DFT results

Na$_{2}$Pt in #194, (10$\bar{1}$0) biaxial strain, ε = +1.5%; MACE-MPA-0 (machine-learned potential); volume 21.8 Å3/atom
PtNi3Si4 in Pm, +0.5% biaxial strain in the (001) plane; PBEsol; volume 12.7 Å3/atom
Pt$_{3}$PdSi$_{4}$ in #6; SevenNet-0 (machine-learned potential); volume 15.3 Å3/atom
Cs$_{4}$BaBr$_{6}$ in #167; PBE; volume 47.6 Å3/atom
SnGeSi$_{2}$S$_{8}$ in #44; PBE; volume 21.0 Å3/atom
Rb$_{2}$TaNbO$_{6}$ in #25; r2SCAN; volume 13.5 Å3/atom
YAl$_{2}$N$_{3}$ in #164; PET-OMAD-S (machine-learned potential); volume 10.2 Å3/atom
nickel(II) oxide in #131; PBEsol; volume 9.6 Å3/atom; vs experimental value: NiO (Fm-3m): volume 9.12 Å³/atom (diffraction)
LiHO in #26; SevenNet-0 (machine-learned potential); volume 8.3 Å3/atom; vs experimental value: LiHO (P4/nmm): volume 9.08 Å³/atom (diffraction)
Sn$_{3}$GeSi$_{2}$ in #156; SevenNet-l3i5 (machine-learned potential); volume 28.3 Å3/atom
Ga$_{4}$PAsSb$_{2}$ in #1; PBE; volume 26.0 Å3/atom
Co$_{3}$NiAl$_{4}$ in #229; PET-OMat-S (machine-learned potential); volume 11.7 Å3/atom
IrCuAl in #12; PET-MAD-S 1.6 (machine-learned potential); volume 13.2 Å3/atom
SnSi7 in P3m1; SCAN; volume 21.6 Å3/atom
FeCo$_{2}$Si$_{6}$ in #164, +2% [0001] uniaxial strain; PET-OMat-S (machine-learned potential); volume 13.0 Å3/atom
Sn$_{2}$Si$_{3}$Ge$_{5}$ in #119; rev-vdW-DF2; volume 25.1 Å3/atom
In$_{2}$GaN$_{3}$ in #44; GFN1-xTB (tight binding); volume 15.6 Å3/atom
potassium hexafluorostannate in #147; SevenNet-0 (machine-learned potential); volume 17.0 Å3/atom
Ag3Sb in Pmm2, -1.6% uniaxial strain along [100]; PBEsol; volume 18.7 Å3/atom; vs experimental value: unstrained Ag3Sb (Pmm2): volume 18.93 Å³/atom (diffraction)
LiTi$_{2}$N$_{3}$ in #63; PBEsol; volume 11.0 Å3/atom
cubic perovskite PbSnO3 in Pm-3m; PET-MAD-S 1.6 (machine-learned potential); volume 13.6 Å3/atom; vs experimental value: PbSnO3 (Fd-3m): volume 15.39 Å³/atom (diffraction)
cubic diamond (carbon), -1.5% [110] uniaxial strain; SevenNet-0 (machine-learned potential); volume 5.6 Å3/atom; vs experimental value: unstrained C (Fd-3m): volume 5.67 Å³/atom (293 K, diffraction)
hexagonal indium nitride; SevenNet-l3i5+D3(BJ) (machine-learned potential); volume 15.8 Å3/atom; vs experimental value: volume 15.39 Å³/atom (diffraction)
SnBiSbSe$_{4}$ in #160; optB86b-vdW; volume 27.7 Å3/atom